* LaLuNa2S4 (space group C2/m, no. 12): HSE computed energy band gap 3.35 eV
* As2Ga2InP(11-20) surface (space group P3m1, no. 156), 4.1-Å-thick slab: GGA-PBE ionization potential 5.32 eV
* LaOTe (space group Cmce, no. 64): GGA-PBE density 6.545 g/cm³, mean nearest-neighbor separation 2.576 Å, unit cell dimension a 14.27 Å, cell parameter along the b axis 6.342 Å, c-axis lattice parameter 6.336 Å, mean nearest-neighbour (NN) separation for tellurium 2.846 Å
* Ge4SeTe3 (space group R3m, no. 160): GGA-PBEsol elastic stiffness c44 42.84 GPa, highest zone-center phonon frequency of the computed cell 155.3 cm-1, ΔE_mix vs. R3m GeTe and R3m GeSe 13.40 meV per atom, Poisson's ratio (Voigt–Reuss–Hill average) 0.210, isotropic aggregate VP 3.734 km/s, speed of sound (shear waves, polycrystal) 2.263 km/s
* SiGe3 (space group P3m1), (11-20) surface, 4.0 Å film, hydrogen-capped: GGA-PBEsol electron affinity 2.65 eV
* 2H-tungsten diselenide, bismuth substitutional on tungsten, 1/8 substitution: PBE0 (remark: doubtful) net spin magnetisation per cell 0.500 Bohr magnetons, largest atomic spin magnetic moment 0.157 Bohr magnetons
* alpha-tungsten trioxide(100) surface (space group P4/ncc, no. 130), 13.4-Å-thick slab: GGA-PBE specific surface energy 0.79 J/m2
* Ru3Ir5 (space group Amm2): GGA-PBEsol N(E) within ~0.4 eV of EF 1.003 states/eV per atom
* Sr2Si (space group Pnma), (010) surface, 10.2 Å film: GGA-PBE (remark: doubtful: it includes the strain energy of another functional's geometry) specific surface energy 0.60 J/m2
* TaSe2 (space group P63/mmc): r²SCAN (remark: doubtful) N(E) within ~0.4 eV of EF 0.622 states/eV per atom
* D019 Ni3Sn(0001) surface, 6.4-Å-thick slab: PET-MAD-S 1.6 (machine-learned potential) specific surface energy 1.63 J/m2
* vanadyl molybdate (VMoO5) (space group P4/n, no. 85): HSE largest atomic spin magnetic moment 1.017 Bohr magnetons; vs lab value: ordered moment = 0.41 μB (for V, 2 K, neutron powder diffraction)
* CSi3 (space group P-4m2, no. 115), phosphorus substitutional on carbon, 1/8 substitution: WC (remark: doubtful: it includes the strain energy of another functional's geometry) substitution energy -1.19 eV
* AgCu2Sn(010) surface (space group P2_1/m, no. 11), 6.5-Å-thick slab: LDA N(E) within ~0.2 eV of EF 0.314 states/eV per atom
* BGaP2(11-20) surface (space group P3m1, no. 156), 3.5-Å-thick slab: GGA-PBEsol ionization potential 5.59 eV
* WMoO6 (space group Pm), sheet, 1 layer: rev-vdW-DF2 (remark: doubtful) electron affinity 7.24 eV